Computed values

| Crystal | Space group | Case | Method | Remark | Result | experimental value |
|---|---|---|---|---|---|---|
| cubic Y2O3 | Ia-3 | - | SevenNet-0 (machine-learned potential) | - | average volume per atom 15.3 Å^3/atom | volume = 14.90 Å³/atom (295 K, diffraction) |
| VPd₃ | #194 | - | MEAM (force field) | - | second-order elastic constant C44 51.16 GPa; Poisson's ratio ν_H in the Hill approximation 0.367; longitudinal sound speed in the polycrystalline material 5.370 km/s; isotropic aggregate V_S 2.458 km/s; θ_D from elastic constants 338.2 K | VPd3 (I4/mmm): longitudinal speed of sound = 5.14 km/s (by ultrasonic measurement, on a polycrystal), transverse speed of sound = 2.664 km/s (polycrystal, ultrasonic) |
| Ni₂Co₃Ga | #65 | - | PBEsol | - | electronic DOS in a window of about ±0.2 eV centered on the Fermi energy 1.329 states/eV per atom; spin polarization P close to the Fermi level -67.12 %; maximum local spin moment 1.522 Bohr magnetons | - |
| PbTiAs₂O₈ | #12 | +3% biaxial strain in the (010) plane | HSE06+BSE | - | E_b (lowest direct exciton) 0.967 eV; BSE refractive index at 589 nm 2.127 | - |
| Mg₂Ag₃Cd₃ | #187 | +1.6% uniaxial strain along [1-100] | r2SCAN | - | electronic DOS in a window of about ±0.2 eV centered on the Fermi energy 0.299 states/eV per atom; strain energy 1.172 meV atom⁻¹; tension-positive uniaxial stress 1.319 GPa | - |
| Ti2Ag5 | I4/mmm | - | AM05 | - | electronic DOS in a window of about ±0.2 eV centered on the Fermi energy 0.458 states/eV per atom | - |
| SnSeO | P31 | +1% biaxial strain in the (0001) plane, other dimensions held | B1WC | - | computed band gap 2.01 eV | - |
| A15 triniobium aluminide | - | -1% uniaxial strain along [001] | rVV10 | - | electronic DOS in a window of about ±0.2 eV centered on the Fermi energy 1.506 states/eV per atom | - |
| Ir₃Co₄ | #160 | - | r2SCAN | doubtful: it includes the strain energy of another functional's geometry | ΔH_f 0.07 eV/atom | - |
| copper(I) dicyanamide | #62 | +2% biaxial strain in the (001) plane | r2SCAN | - | average volume per atom 13.9 Å^3/atom | - |
| C₁₂H₁₄MnN₄O₁₄ | #2 | - | BEEF-vdW | without LO-TO splitting | top zone-centre optical mode 3743 1/cm | - |
| Mg2CdAuZn4 | Pm | - | PET-MAD-S 1.6 (machine-learned potential) | - | ΔH_f -0.14 eV/atom | - |
| Rh₂ZnPdBi₈ | #65 | - | r2SCAN+D3(BJ)-ATM | - | electronic DOS in a window of about ±0.4 eV centered on the Fermi energy 0.390 states/eV per atom; energy relative to the I4/mmm ordering 5.020 meV atom⁻¹ | - |
| PbH₄ | #15 | at 2 GPa | r2SCAN+rVV10 | - | average volume per atom 12.3 Å^3/atom | - |
| Pt₅Ni₂ | #139 | +0.5% uniaxial strain along [110] | PBEsol | - | a 2.743 Å; cell parameter along the c axis 25.61 Å; density 18.84 g/cm3; mean NN distance 2.597 Å; shortest Pt–neighbor distance in the first coordination shell 2.575 Å; first-shell Pt bond distance (max.) 3.123 Å | - |
| CuNi | Pmma | - | LDA | doubtful | mean Fermi speed 1.963 10⁵ m/s | - |
| Zr8MnNi | C2/m | -0.75% uniaxial strain along [010] | r2SCAN | - | electronic DOS in a window of about ±0.2 eV centered on the Fermi energy 1.087 states/eV per atom; strain energy 0.440 meV atom⁻¹; tension-positive uniaxial stress -1.115 GPa | - |
| Zr₂NbSi₂ | #127 | -1.2% uniaxial strain along [110] | SG4 | - | average volume per atom 17.2 Å^3/atom | - |
| Zr₃AlN | #63 | -0.8% biaxial strain in the (010) plane | HSEsol | - | electronic DOS in a window of about ±0.2 eV centered on the Fermi energy 0.401 states/eV per atom | - |
| Mn₂SnGe | #107 | +3% biaxial strain in the (001) plane | MACE-MPA-0 (machine-learned potential) | - | strain energy 4.394 meV atom⁻¹; mean biaxial stress (tension positive) 1.377 GPa | - |
| MnCrB₄ | #191 | - | PBEsol | - | ΔH_f -0.35 eV/atom | - |
| Rb₂InBiCl₆ | #146 | on the lattice of K2InBiCl6 | DD-r2SCANH | - | computed band gap 3.52 eV | - |
| AuGaSTe | #9 | - | LAK | - | average electron effective mass 0.39 m_0 | - |
| Ba2Zn2Se3S | P1 | - | HSE06 | - | ΔH_f -1.49 eV/atom | - |